{"formula": "Au₇Al₃", "sg": "P6₃mc", "xc": "LDA", "density of states N(E) averaged over approximately EF ± 0.4 eV [states/eV per atom]": 0.271}
{"formula": "In2Au2Sn", "sg": "P-3m1", "case": "(10-10) surface, 11.9 Å film", "xc": "vdW-DF3-opt2", "density of states N(E) averaged over approximately EF ± 0.2 eV [states/eV per atom]": 0.481}
{"formula": "Fe2HfF8", "sg": "I-42m", "case": "(110) surface, 3.5 Å film", "xc": "HISS", "remark": "doubtful: the run may have ended in a false, metastable or unconverged electronic or spin state", "CBM depth below vacuum [eV]": 4.21}
{"formula": "ordered Ga₀.₅Al₀.₅Sb", "sg": "C222", "case": "neutral Sb vacancy (V_{Sb}) (site 1 of 2), 24-atom simulation cell", "xc": "LDA", "calculated gap between the highest occupied and lowest unoccupied levels [eV]": 0.000}
{"formula": "GaSi₃C₃N", "sg": "Pm", "case": "neutral C vacancy (V_{C}) (site 3 of 3), 32-atom supercell, elemental reference states", "xc": "LDA", "remark": "doubtful: it includes the strain energy of another functional's geometry", "formation energy [eV]": 4.80}
{"formula": "YRh₂Ga₂(100) slab", "sg": "P4/nmm", "case": "4.2 Å thick film", "xc": "PBEsol", "WF [eV]": 3.79}
{"formula": "Ga₂AlAs₃(10-10) slab", "sg": "P31m", "case": "18.0 Å thick film", "xc": "HSE06", "calculated direct band gap [eV]": 1.842}
{"formula": "CV2", "sg": "P-3m1", "case": "Cl substituting for C, 1 in 9", "xc": "SCAN+rVV10", "density of states N(E) averaged over approximately EF ± 0.4 eV [states/eV per atom]": 0.589}
{"formula": "sulphotsumoite (Bi₃Te₂S)", "case": "Nb replacing Bi (Nb_{Bi}) (next to 3 S), sublattice concentration 1/18", "xc": "r2SCAN+rVV10", "cell parameter a [Å]": 4.310, "lattice parameter c [Å]": 23.64, "⟨dNN⟩ (dopant site, 3-fold coordination) [Å]": 2.407, "atomic volume change ΔΩ/Ω0 [%]": -1.211}
{"formula": "WNi₃(100) slab", "sg": "I4/mmm", "case": "8.9 Å thick film", "xc": "HSE06", "density of states N(E) averaged over approximately EF ± 0.2 eV [states/eV per atom]": 0.473}
{"formula": "majindeite (Mg₂Mo₃O₈)", "xc": "PBEsol", "remark": "doubtful: the cell's symmetry or starting geometry may have kept it from a lower structure", "cell parameter a [Å]": 5.741, "lattice parameter c [Å]": 10.34, "experimental value": "a = 5.763, c = 9.877 Å (293 K, diffraction)"}
{"formula": "CoNi₂Ga₃", "sg": "P4/mmm", "case": "Pt replacing Co (Pt_{Co}), sublattice concentration 1/4", "xc": "MS-PBEl", "remark": "doubtful: it includes the strain energy of another functional's geometry", "energy of substitution [eV]": -0.75}